{"compound": "lithium gallium aluminum telluride (Li2GaAlTe4)", "space_group": "#82", "system": "Br substitutional on Te, 25% Br", "method": "PBE+D3", "calculated widest band gap in the vicinity of the Fermi level [eV]": 0.769, "calculated ε(lowest unoccupied) − ε(highest occupied) [eV]": 0.019}
{"compound": "MnPBr(100)", "space_group": "#29", "system": "5.8 Å film", "method": "DFT-PBE", "remark": "not the ground state", "magnetic moment per atom [μB/atom]": 0.95}
{"compound": "hafnium titanate(100)", "space_group": "#119", "system": "3.9 Å film", "method": "DFT (LDA)", "surface energy γ [J m-2]": 0.90}
{"compound": "In2NP", "space_group": "#156", "system": "neutral vacancy on the N sublattice, 36-atom cell", "method": "DFT-PBEsol", "electronic DOS in a window of about ±0.4 eV centered on the Fermi energy [states/eV per atom]": 0.174}
{"compound": "aluminum gallium nitride (AlGaN2)", "space_group": "#166", "method": "DFT-PBE", "remark": "doubtful", "directionally averaged hole effective mass (harmonic mean) [m₀]": 0.900}
{"compound": "Fe2AlB2 MAB phase", "system": "N substitutional on B, 25% N", "method": "AM05", "electronic DOS in a window of about ±0.4 eV centered on the Fermi energy [states/eV per atom]": 0.637, "degree of spin polarisation around EF [%]": -10.76, "net spin magnetic moment per cell [μB]": 2.762, "maximum atom-resolved spin moment [μB]": 0.970}
{"compound": "orthorhombic dicobalt silicide", "expt.": "volume = 10.89 Å³/atom (diffraction)", "method": "PET-OMat-S (machine-learned potential)", "atomic volume [Å^3/atom]": 10.7}
{"compound": "silver indium diselenide", "space_group": "#129", "method": "DFT (r2SCAN)", "electronic DOS in a window of about ±0.2 eV centered on the Fermi energy [states/eV per atom]": 0.269}
{"compound": "MoAsF", "space_group": "#160", "method": "PBE+D3(BJ)", "formation energy from the elements [eV per atom]": -0.82}
{"compound": "SrRuO3", "space_group": "Pnma", "system": "(100) surface, 11.0 Å film", "expt.": "SrRuO3 (Pnma): work function = 4.95 eV", "method": "DFT-PBEsol", "work function Φ [eV]": 4.56}
{"compound": "WMoTe2Se2", "space_group": "Pm", "method": "r2SCAN+D3(BJ)", "directionally averaged hole effective mass (harmonic mean) [m₀]": 1.284}
{"compound": "magnesium mercury selenide (MgHgSe2)", "space_group": "#160", "method": "HSE06@PBE", "calculated band gap [eV]": 1.06}